Co2PtPd (No. 99), biaxially strained by -2.4% in the (110) plane | PBE | lattice constant a 2.683 Å | lattice constant c 21.92 Å | density 13.26 g/cm³ | mean distance to the nearest neighbour 2.596 Å | shortest distance from Pd to its first shell of neighbours 2.590 Å | longest distance from Pd to its first shell of neighbours 2.683 Å
HfZr3O8 (I-42m) | PBEsol | lattice constant a 5.063 Å | lattice constant c 10.35 Å | density 7.263 g/cm³ | mean distance to the nearest neighbour 2.069 Å | shortest distance from Zr to its first shell of neighbours 2.072 Å | longest distance from Zr to its first shell of neighbours 2.074 Å
CdI2-type titanium ditelluride, biaxially strained by -0.8% in the (0001) plane | r2SCAN+D3(BJ) | lattice constant a 3.749 Å | lattice constant c 6.588 Å | density 6.277 g/cm³ | mean distance to the nearest neighbour 2.757 Å | shortest distance from Ti to its first shell of neighbours 2.757 Å | longest distance from Ti to its first shell of neighbours 2.757 Å; vs measured: unstrained TiTe2 (CdI2 type, P-3m1): a = 3.764 Å (X-ray diffraction), density = 6.26 g/cm³ (X-ray diffraction)
ZrHfCN (Cm), +2% biaxial strain in the (010) plane | r2SCAN | lattice constant a 11.03 Å | lattice constant b 3.230 Å | lattice constant c 5.762 Å | density 9.713 g/cm³ | mean distance to the nearest neighbour 2.304 Å | shortest distance from Zr to its first shell of neighbours 2.302 Å
ordered MoS0.5Te1.5 (No. 44), biaxially strained by -1% in the (010) plane | r2SCAN+rVV10 | lattice constant a 3.408 Å | lattice constant b 28.44 Å | lattice constant c 5.878 Å | density 7.073 g/cm³ | mean distance to the nearest neighbour 2.611 Å | shortest distance from Te to its first shell of neighbours 2.694 Å
PtPd3Ni2Si3 (Amm2) | PBEsol | lattice constant a 3.521 Å | lattice constant b 10.58 Å | lattice constant c 6.273 Å | density 10.18 g/cm³ | mean distance to the nearest neighbour 2.358 Å | shortest distance from Pt to its first shell of neighbours 2.376 Å
quartz (silicon dioxide) (No. 154), biaxially strained by -1% in the (0001) plane | PBE | lattice constant a 4.979 Å | lattice constant c 5.528 Å | density 2.522 g/cm³ | mean distance to the nearest neighbour 1.625 Å | shortest distance from Si to its first shell of neighbours 1.625 Å | longest distance from Si to its first shell of neighbours 1.628 Å; vs measured: unstrained SiO2 (low quartz (α quartz), P3121): a = 4.913, c = 5.405 Å; unstrained SiO2 (quartz, P3121): density = 2.66 g/cm³ (specific gravity)
Ru5Pt (No. 59), biaxially strained by -0.75% in the (001) plane | r2SCAN | lattice constant a 2.704 Å | lattice constant b 12.83 Å | lattice constant c 4.737 Å | density 14.15 g/cm³ | mean distance to the nearest neighbour 2.618 Å | shortest distance from Ru to its first shell of neighbours 2.579 Å
CrSO4F (No. 15) | PBE+U | lattice constant a 7.322 Å | lattice constant b 7.286 Å | lattice constant c 7.366 Å | β of the conventional cell 119.4 °
Tl3Al3P3SbAs2 (No. 157), under an applied pressure of 4 GPa | PBEsol | lattice constant a 7.088 Å | lattice constant c 6.715 Å | density 6.017 g/cm³ | mean distance to the nearest neighbour 2.424 Å | shortest distance from P to its first shell of neighbours 2.334 Å | longest distance from P to its first shell of neighbours 2.536 Å
Gd2Si3N4O3 (No. 113) | PBE+U | lattice constant a 7.691 Å | lattice constant c 5.001 Å; vs measured: a = 7.63, c = 4.98 Å
Sn2NBr, nanosheet | PBE | lattice constant a 3.682 Å | lattice constant b 4.742 Å | mean distance to the nearest neighbour 2.386 Å | height between the outermost atoms 8.629 Å | shortest distance from N to its first shell of neighbours 2.228 Å | longest distance from N to its first shell of neighbours 2.290 Å
O3-sodium chromite, -1% strain applied along the [1-100] axis | PBEsol (remark: not the ground state) | lattice constant a 2.965 Å | lattice constant c 15.81 Å | density 4.399 g/cm³ | mean distance to the nearest neighbour 2.084 Å | shortest distance from Cr to its first shell of neighbours 1.997 Å | longest distance from Cr to its first shell of neighbours 2.006 Å; vs measured: unstrained NaCrO2 (O3, R-3m): a = 2.96, c = 15.94 Å
TlCu4Se3 (No. 123) | PBEsol | lattice constant a 3.833 Å | lattice constant c 10.10 Å | density 7.781 g/cm³ | mean distance to the nearest neighbour 2.537 Å | shortest distance from Tl to its first shell of neighbours 3.343 Å | longest distance from Tl to its first shell of neighbours 3.343 Å; vs measured: a = 3.976 Å (300 K, powder X-ray diffraction)
PtPdSi2 (No. 31), biaxially strained by -1% in the (001) plane | PBE | lattice constant a 3.544 Å | lattice constant b 5.563 Å | lattice constant c 6.114 Å | density 9.854 g/cm³ | mean distance to the nearest neighbour 2.439 Å | shortest distance from Si to its first shell of neighbours 2.429 Å
Hf2W2C3 (No. 166), +0.5% strain applied along the [0001] axis | PBE | lattice constant a 3.163 Å | lattice constant c 31.09 Å | density 14.07 g/cm³ | mean distance to the nearest neighbour 2.197 Å | shortest distance from W to its first shell of neighbours 2.167 Å | longest distance from W to its first shell of neighbours 2.261 Å
MoSeTe (No. 187), P-6m2 site ordering, fraction of unlike pairs = 0% | rev-vdW-DF2 | lattice constant a 3.416 Å | lattice constant c 13.54 Å | density 7.345 g/cm³ | mean distance to the nearest neighbour 2.638 Å
KLiNb2O6 (R32), at 8 GPa | PBEsol | lattice constant a 5.363 Å | lattice constant c 13.58 Å | density 4.829 g/cm³ | mean distance to the nearest neighbour 2.027 Å | shortest distance from Nb to its first shell of neighbours 1.946 Å | longest distance from Nb to its first shell of neighbours 1.984 Å
ordered In0.75Ga0.25Se (No. 156), biaxially strained by +1% in the (0001) plane | PBE+D3(BJ) | lattice constant a 4.002 Å | lattice constant c 16.50 Å | density 5.299 g/cm³ | mean distance to the nearest neighbour 2.625 Å | shortest distance from In to its first shell of neighbours 2.629 Å | longest distance from In to its first shell of neighbours 2.792 Å
Mn2CoNi (No. 225), under an applied pressure of 6 GPa | PBEsol | lattice constant a 5.643 Å | density 8.408 g/cm³ | mean distance to the nearest neighbour 2.444 Å | mean distance from the Mn site to its 8 nearest neighbours 2.444 Å
C3Si2 (No. 160) | PBEsol | lattice constant a 2.991 Å | lattice constant c 37.52 Å | density 3.160 g/cm³ | mean distance to the nearest neighbour 1.732 Å | shortest distance from C to its first shell of neighbours 1.530 Å | longest distance from C to its first shell of neighbours 1.883 Å
TlGeI3 (R3m), +1.6% uniaxial strain along [0001] | r2SCAN | lattice constant a 8.227 Å | lattice constant c 11.31 Å | density 4.943 g/cm³ | mean distance to the nearest neighbour 2.887 Å | shortest distance from Ge to its first shell of neighbours 2.746 Å | longest distance from Ge to its first shell of neighbours 3.364 Å
CoNi3Si4 (No. 6) | PBE | lattice constant a 5.226 Å | lattice constant b 3.233 Å | lattice constant c 5.728 Å | density 5.960 g/cm³ | mean distance to the nearest neighbour 2.280 Å | β of the conventional cell 90.17 °
ordered In0.25Al0.75Sb (No. 38), +2% strain applied along the [001] axis | PBE | lattice constant a 4.448 Å | lattice constant b 8.902 Å | lattice constant c 12.89 Å | density 4.442 g/cm³ | mean distance to the nearest neighbour 2.722 Å | shortest distance from Sb to its first shell of neighbours 2.686 Å
LuSc3Mn4Si4 (Pm) | PBE | lattice constant a 6.659 Å | lattice constant b 3.860 Å | lattice constant c 7.596 Å | β of the conventional cell 90.40 °
LaLuCr2O6 (Pmc21) | PBE+U | lattice constant a 7.761 Å | lattice constant b 5.369 Å | lattice constant c 5.590 Å
PdAu3Sn (No. 156), biaxially strained by -0.75% in the (0001) plane | r2SCAN | lattice constant a 4.449 Å | lattice constant c 5.706 Å | density 13.86 g/cm³ | mean distance to the nearest neighbour 2.734 Å | shortest distance from Sn to its first shell of neighbours 2.771 Å | longest distance from Sn to its first shell of neighbours 3.272 Å
copper(I) tetrachloroaluminate (No. 10), -1.2% strain applied along the [100] axis | PBE+D3(BJ) | lattice constant a 5.682 Å | lattice constant b 3.463 Å | lattice constant c 6.240 Å | density 3.143 g/cm³ | mean distance to the nearest neighbour 2.347 Å | shortest distance from Cu to its first shell of neighbours 2.461 Å
SnSb2Te4, nanosheet | PBEsol | lattice constant a 4.291 Å | mean distance to the nearest neighbour 3.039 Å | height between the outermost atoms 11.02 Å | shortest distance from Te to its first shell of neighbours 2.982 Å | longest distance from Te to its first shell of neighbours 3.158 Å
W2MoCrN4 (No. 164), +1.5% strain applied along the [11-20] axis | PBEsol (remark: doubtful) | lattice constant a 2.822 Å | lattice constant c 10.99 Å | density 12.41 g/cm³ | mean distance to the nearest neighbour 2.115 Å | shortest distance from Cr to its first shell of neighbours 2.079 Å | longest distance from Cr to its first shell of neighbours 2.089 Å
InGaSe2 (R3m), at 2 GPa | r2SCAN+D3(BJ) | lattice constant a 3.832 Å | lattice constant c 23.90 Å | density 5.613 g/cm³ | mean distance to the nearest neighbour 2.532 Å | shortest distance from Se to its first shell of neighbours 2.473 Å | longest distance from Se to its first shell of neighbours 2.596 Å
ScGaO3 (Cm), -2.4% biaxial strain in the (010) plane | r2SCAN | lattice constant a 11.55 Å | lattice constant b 3.137 Å | lattice constant c 6.255 Å | density 4.978 g/cm³ | mean distance to the nearest neighbour 1.922 Å | shortest distance from Ga to its first shell of neighbours 1.858 Å